Calculated properties

calcium gold phosphide (CaAuP) in P63/mmc | r2SCAN+rVV10 | cell volume per atom: 20 Å^3/atom [observed: volume 20.47 Å³/atom (diffraction)]
MgGa2SiN4 in I-42m | DFT-r2SCAN | crystal density: 4.70 g cm⁻³ | energy above the lowest-energy combination of other phases: 29 meV per atom | atomization energy per atom: 4.88 eV per atom
ZrSiSe in P4/nmm | DFT-PBEsol | lowest principal resistivity ρ_min at 300 K (phonon scattering only): 15.42 micro-ohm cm | resistivity anisotropy ρ_max/ρ_min: 3.44 | ρ_ph(77 K) from Ziman's resistivity formula: 2.05 micro-ohm cm | phonon-limited temperature coefficient of resistivity α (300 K): 0.40 % per K | Drude relaxation time at 300 K: 41.1 fs | ħω_p (PBEsol): 2.43 eV
Cs2SbI2Cl3 in Cm | DFT-r2SCAN | net magnetization: 0.0 μ_B/atom
pyrochlore Sn2Nb2O7 | DFT-r2SCAN | hole effective mass in the heaviest direction: 4.59 m_e | splitting between the top two valence bands at the VBM: 0.00 eV | minimum CB to CB+1 separation ΔE_min around the CBM: 0.00 eV | smallest energy separation to the next band among states near the valence band maximum: 0.00 eV | magnitude of the exchange splitting of the conduction band edge: 0.00 eV | magnitude of the exchange splitting of the valence band edge: 0.00 eV
Ba2Si2TeO8 in P4bm | DFT-r2SCAN | enthalpy of formation: -2.7 eV per atom
zirconium palladium antimonide (Zr2PdSb3) in P-4m2 | DFT-r2SCAN | theoretical energy gap: 0.0 eV
NaB3O5 in Cm | r2SCAN+rVV10 | cell volume per atom: 13 Å^3/atom [observed: NaB3O5 (P21/c): volume 11.12 Å³/atom (diffraction)]
Zr3S in P-6m2 | PET-OMAD, quasi-harmonic to first order (on a structure that the potential relaxed and DFT didn't) | mean linear thermal expansivity at 300 K calculated with a machine-learned force field (MLFF): 7.1 ppm/K | average coefficient of linear thermal expansion between 300 and 1000 K from a machine-learned interatomic potential: 7.6 ppm/K | Grüneisen γ (300 K, ML potential): 1.12 | axial thermal expansivity along a at T = 300 K using a machine-learned force field: 6.4 ppm/K | linear thermal expansion coefficient along the b axis at 300 K from a machine-learned potential: 6.4 ppm/K | coefficient of linear thermal expansion parallel to c at 300 K (machine learning force field): 8.6 ppm/K
sodium yttrium oxide (Na5YO4) in Immm | DFT-r2SCAN | r2SCAN-calculated ε_inf: 3.08
lithium copper bromide (LiCuBr2) in I-42d | DFT-r2SCAN | enthalpy of formation: -1.0 eV per atom
Y4SiCl6 in Pbam | DFT-HSE06 | theoretical energy gap: 0.0 eV
InAlSiO4 in P63 | DFT-HSE06 | theoretical minimum direct energy gap: 4.43 eV
CsRh3Bi5 intermetallic in P6/mmm | DFT-r2SCAN | crystal density: 8.82 g cm⁻³ | energy above the lowest-energy combination of other phases: 58 meV per atom | atomization energy per atom: 3.38 eV per atom | N(E_F): 0.65 per eV per atom
Li2HfN2 in P-3m1 | DFT-r2SCAN | static dielectric constant κ: 32
Li2GeTe3 in Cmc21 | DFT-HSE06 | enthalpy of formation: -0.6 eV per atom
rubidium rhodium hydride (Rb3RhH6) in P-3m1 | DFT-r2SCAN | crystal density: 2.70 g cm⁻³ | energy above the lowest-energy combination of other phases: 30 meV per atom | atomization energy per atom: 2.53 eV per atom
barium arsenide (Ba5As4) in Cmce | r2SCAN+rVV10 | crystal density: 5.28 g cm⁻³ | energy above the lowest-energy combination of other phases: -40 meV per atom | atomization energy per atom: 3.97 eV per atom
Pt2CuIn in P4/mmm | DFT-r2SCAN | crystal density: 15.31 g cm⁻³ | atomization energy per atom: 4.84 eV per atom | N(E_F): 0.255 per eV per atom
ordered Ba0.5Ca0.5Si2 in P-3m1 | DFT-r2SCAN | theoretical energy gap: 0.0 eV
YSbTe4 in P4/nmm | r2SCAN+rVV10, from the optical spectrum | plasma frequency of the conduction electrons: 6.99 eV
Ra2Pd2Cd intermetallic in Immm | DFT-r2SCAN | crystal density: 8.59 g cm⁻³ | energy above the lowest-energy combination of other phases: 33 meV per atom | atomization energy per atom: 2.88 eV per atom | N(E_F): 0.66 per eV per atom
LiZnP in F-43m | r2SCAN+rVV10 (remark: without LO-TO splitting) | highest optical phonon frequency at Γ: 384 cm-1 [observed: highest zone-centre phonon 363 cm⁻¹ (Raman scattering)]
RbSeO2F in P31, no spin | DFT-r2SCAN | cell volume per atom: 18 Å^3/atom
silver iron selenide (AgFeSe2) in Pna21 | r2SCAN+rVV10 | electron band mass: 4.04 m_e
lanthanum rhenium hydride (LaReH9) in P-6m2 | a learned potential, which relaxed it where DFT didn't | average atomic volume at the MLIP-relaxed geometry: 7.89 Å^3/atom | ΔE_f (MLIP-only relaxation): -0.184 eV per atom | energy above hull (E_hull) from relaxation with only a machine learning interatomic potential: 55 meV per atom
NaZrIn2 intermetallic in P4/mmm | DFT-PBE | cell volume per atom: 24 Å^3/atom
Sn4O(PO4)2 in I-4 | r2SCAN+rVV10 | net magnetization: 0.0 μ_B/atom
Ti2GeO6 in C2/m | DFT-HSE06 | theoretical minimum direct energy gap: 3.87 eV
strontium platinum phosphide (SrPtP) in P213 | DFT-r2SCAN | cell volume per atom: 22 Å^3/atom
sodium tin selenide (Na2SnSe3) in Aea2 | DFT-r2SCAN | cell volume per atom: 28 Å^3/atom
Zn3AsBr3 in Pm | DFT-HSE06 | theoretical energy gap: 2.2 eV